DFT results

Task: estimate the r²SCAN+rVV10 result for tetragonal Mg2HgZnSe4 [No. 121].
Answer: hole mass in the lightest direction 0.87 mₑ, hole mass in the heaviest direction 1.02 mₑ, distance from the holes' edge to the other spin's 0.00 eV and holes' distance to the next band at their edge 0.00 eV

Task: estimate the r²SCAN+rVV10 result for monoclinic RbGaSe2 [No. 15].
Answer: hole mass in the lightest direction 0.77 mₑ, hole mass in the heaviest direction 2.31 mₑ, distance from the holes' edge to the other spin's 0.00 eV and holes' distance to the next band at their edge 0.29 eV

Q: What does a calculation of effective masses (r²SCAN on HSE06's structure, without spin-orbit coupling) give for monoclinic K2LaTh5O11N [No. 11]?
A: The hole mass in the lightest direction is 1.29 mₑ, the density-of-states mass of the holes is 7.78 mₑ, the holes' distance to the next band at their edge is 0.00 eV, the holes' least distance to the next band, among the states near their edge is 0.00 eV and the distance from the holes' edge to the other spin's is 0.00 eV.

Q: What does r²SCAN+rVV10 give for NaAlS2 [R-3m]?
A: The hole mass in the lightest direction is 0.80 mₑ, the hole mass in the heaviest direction is 11.62 mₑ, the distance from the holes' edge to the other spin's is 0.00 eV and the holes' distance to the next band at their edge is 0.48 eV.

Q: What does r²SCAN+rVV10 give for monoclinic silicon disulfide [No. 14]?
A: The hole mass in the lightest direction is 1.42 mₑ, the hole mass in the heaviest direction is 4.88 mₑ, the distance from the holes' edge to the other spin's is 0.00 eV and the holes' distance to the next band at their edge is 0.11 eV.

Q: What does DFT-r2SCAN give for ZnP2 [P41212]?
A: The hole mass in the lightest direction is 0.39 mₑ, the hole mass in the heaviest direction is 0.84 mₑ, the density-of-states mass of the holes is 1.92 mₑ, the holes' distance to the next band at their edge is 0.33 eV, the holes' least distance to the next band, among the states near their edge is 0.00 eV and the distance from the holes' edge to the other spin's is 0.00 eV.
When ZnP2 (P21/c) is measured, the hole mass is 4.27 m_e (along a, exciton reflectivity and transmission spectra).

Task: estimate the r²SCAN+rVV10 result for orthorhombic As2S9 [No. 20].
Answer: hole mass in the lightest direction 1.88 mₑ, hole mass in the heaviest direction 5.31 mₑ, distance from the holes' edge to the other spin's 0.00 eV and holes' distance to the next band at their edge 0.01 eV

Q: What does r²SCAN+rVV10 give for cubic Mg4Ga6Se13 [No. 217]?
A: The hole mass in the lightest direction is 2.52 mₑ, the hole mass in the heaviest direction is 2.52 mₑ, the distance from the holes' edge to the other spin's is 0.00 eV and the holes' distance to the next band at their edge is 0.00 eV.